- orthorhombic Ti₃Ba₄O₁₀ [Fmm2, orthorhombic], As(O) center (site 3 of 4), 1 out of 20: r2SCAN meta-GGA lattice constant a 5.872 Å, lattice constant b 29.18 Å, lattice constant c 5.898 Å, mean distance from the doped site to its nearest neighbour 2.373 Å, change in volume per atom 6.053 %
- monoclinic Pb₃MgS₄ [C2/m, monoclinic], As(S) center (site 4 of 5), 1 out of 24: DFT (PBEsol) lattice constant a 6.987 Å, lattice constant b 4.027 Å, lattice constant c 26.99 Å, mean distance from the doped site to its 6 nearest neighbours 2.843 Å, change in volume per atom 0.319 %
- tetragonal Al₆GaYN₈ [P-42m, tetragonal], Sc(Y) center, 1 out of 4: r2SCAN meta-GGA lattice constant a 4.490 Å, lattice constant c 8.962 Å, mean distance from the doped site to its 4 nearest neighbours 2.057 Å, change in volume per atom -0.826 %
- hexagonal SnZnBa [P6₃/mmc, hexagonal]: r2SCAN meta-GGA lattice constant a 4.692 Å, lattice constant c 9.976 Å; vs expt.: a = 4.699, c = 9.843 Å (diffraction)
- tetragonal AlGaCu₂Te₄ [I-4, tetragonal], Ge(Al) center, 1 out of 4: r2SCAN meta-GGA lattice constant a 6.055 Å, lattice constant c 12.05 Å, mean distance from the doped site to its 4 nearest neighbours 2.759 Å, change in volume per atom 0.849 %
- orthorhombic ZnSn₃O₄ [Amm2, orthorhombic], Ga(Zn) center (site 1 of 2), 1 out of 4: r²SCAN+D3(BJ) lattice constant a 3.770 Å, lattice constant b 7.564 Å, lattice constant c 18.89 Å, mean distance from the doped site to its 4 nearest neighbours 2.023 Å, change in volume per atom -1.552 %
- monoclinic PtGeS₂Se [C2/m, monoclinic]: r²SCAN+rVV10 lattice constant a 14.47 Å, lattice constant b 3.525 Å, lattice constant c 9.415 Å
- tetragonal InCr₂Te₄ [I4₁/amd, tetragonal], Sn(Cr) center, 1 out of 8: DFT (PBEsol) lattice constant a 8.303 Å, lattice constant c 11.69 Å, mean distance from the doped site to its 6 nearest neighbours 3.011 Å, change in volume per atom 2.524 %
- triclinic Ag₃AsO₄ [P-1, triclinic], Se(O) center (2-fold site), 1 out of 16: DFT (PBEsol) lattice constant a 5.027 Å, lattice constant b 5.780 Å, lattice constant c 9.778 Å, mean distance from the doped site to its nearest neighbour 2.324 Å, change in volume per atom 4.798 %
- rhombohedral V₃TiO₆ [R3m, rhombohedral]: r2SCAN meta-GGA lattice constant a 6.063 Å, lattice constant c 18.05 Å
- tetragonal Bi₄Rh₁₅NiMg₂₀ [I4mm, tetragonal]: r2SCAN meta-GGA lattice constant a 6.374 Å, lattice constant c 33.16 Å
- rhombohedral Au₂InSb [R-3m, rhombohedral]: r2SCAN meta-GGA lattice constant a 4.184 Å, lattice constant c 18.10 Å, density 11.45 g/cm³, mean distance to the nearest neighbour 2.846 Å, shortest distance between two atoms 2.845 Å
- Cd2SnO4 [Pbam], Sc substituting for Sn, 1 in 4: r2SCAN meta-GGA lattice constant a 5.576 Å, lattice constant b 9.933 Å, lattice constant c 3.197 Å, mean distance from the doped site to its 6 nearest neighbours 2.126 Å, change in volume per atom -0.288 %
- PdTe2 [P-3m1], Si substituting for Pd, 1 in 9: r2SCAN meta-GGA lattice constant a 4.048 Å, lattice constant c 5.326 Å, mean distance from the doped site to its 6 nearest neighbours 2.714 Å, change in volume per atom 0.914 %
- rhombohedral Pb₇S₆Te [R-3m, rhombohedral]: r2SCAN meta-GGA lattice constant a 4.281 Å, lattice constant c 73.32 Å
- Sr2CaI6, sheet: HSE06 hybrid DFT lattice constant a 4.720 Å, lattice constant b 24.60 Å, height between the outermost atoms 3.604 Å
- B2 TiCo [Pm-3m], Cr substituting for Ti, 1 in 16: r2SCAN meta-GGA lattice constant a 2.981 Å, mean distance from the doped site to its 8 nearest neighbours 2.610 Å, change in volume per atom -0.688 %
- NiAs-type SnPt, Hf(Sn) center, 1 out of 16: r2SCAN meta-GGA lattice constant a 4.142 Å, lattice constant c 5.470 Å, mean distance from the doped site to its 6 nearest neighbours 2.742 Å, change in volume per atom 0.111 %
- LaCr2P2 [I4/mmm], V substituting for Cr, 1 in 10: DFT (PBEsol) lattice constant a 3.743 Å, lattice constant c 11.73 Å, mean distance from the doped site to its 4 nearest neighbours 2.337 Å, change in volume per atom 0.457 %
- Si [P2221]: HSE06 hybrid DFT lattice constant a 5.415 Å, lattice constant b 12.94 Å, lattice constant c 5.310 Å
- monoclinic Mg₂C₃ [C2/m, monoclinic], Pb(Mg) center, doped with 4.17% lead: HSE06 hybrid DFT lattice constant a 4.843 Å, lattice constant b 4.716 Å, lattice constant c 5.060 Å, mean distance from the doped site to its 6 nearest neighbours 2.591 Å, change in volume per atom 2.903 %
- tetragonal Sn₃Ge₅ [P-4m2, tetragonal], Al(Ge) center (next to 2 Ge and 2 Sn), 1 out of 20: r2SCAN meta-GGA lattice constant a 4.246 Å, lattice constant c 12.12 Å, mean distance from the doped site to its 4 nearest neighbours 2.584 Å, change in volume per atom 0.137 %
- NbWMo2Si8 [I4/mmm]: r2SCAN meta-GGA lattice constant a 4.554 Å, lattice constant c 15.82 Å
- tetragonal CoRuY₂Si₂ [P-4m2, tetragonal]: r2SCAN meta-GGA lattice constant a 4.054 Å, lattice constant c 6.637 Å
- monoclinic ZnCdS₂ [Pm, monoclinic], P(S) center (site 4 of 8), 1 out of 16: DFT (PBEsol) lattice constant a 6.836 Å, lattice constant b 3.923 Å, lattice constant c 13.25 Å, mean distance from the doped site to its 4 nearest neighbours 2.442 Å, change in volume per atom -0.115 %
- orthorhombic Zn₇PtSr₂ [C222, orthorhombic], Al(Zn) center (site 4 of 5), 1 out of 21: r2SCAN meta-GGA lattice constant a 6.000 Å, lattice constant b 6.128 Å, lattice constant c 10.80 Å, mean distance from the doped site to its 5 nearest neighbours 2.615 Å, change in volume per atom 0.544 %
- tetragonal Ga₃PtMg [I4mm, tetragonal], Li(Mg) center, doped with 20% lithium: r2SCAN meta-GGA lattice constant a 3.833 Å, lattice constant c 12.02 Å, mean distance from the doped site to its 12 nearest neighbours 3.085 Å, change in volume per atom 0.112 %
- Mg3YCu8 [Cm], Ni substituting for Cu (site 1 of 4), 1 in 24: r2SCAN meta-GGA lattice constant a 8.605 Å, lattice constant b 4.963 Å, lattice constant c 8.714 Å, mean distance from the doped site to its 6 nearest neighbours 2.528 Å, change in volume per atom -0.446 %
- orthorhombic CuLa₂O₄ [Cmce, orthorhombic], Te(Cu) center, 1 out of 4: r2SCAN meta-GGA lattice constant a 5.627 Å, lattice constant b 12.99 Å, lattice constant c 5.743 Å, mean distance from the doped site to its 4 nearest neighbours 2.040 Å, change in volume per atom 10.04 %
- tetragonal Zr₄ScN₅ [I4/m, tetragonal]: r2SCAN meta-GGA lattice constant a 7.226 Å, lattice constant c 4.561 Å, density 6.692 g/cm³, mean distance to the nearest neighbour 2.271 Å, shortest distance between two atoms 2.263 Å
- hexagonal GaInO₃, Ni(In) center, 1 out of 6: r2SCAN meta-GGA lattice constant a 3.296 Å, lattice constant c 11.99 Å, mean distance from the doped site to its 6 nearest neighbours 2.022 Å, change in volume per atom -2.656 %
- TiW4 [I4/m]: r2SCAN meta-GGA lattice constant a 7.085 Å, lattice constant c 3.155 Å, density 16.42 g/cm³, mean distance to the nearest neighbour 2.727 Å, shortest distance between two atoms 2.718 Å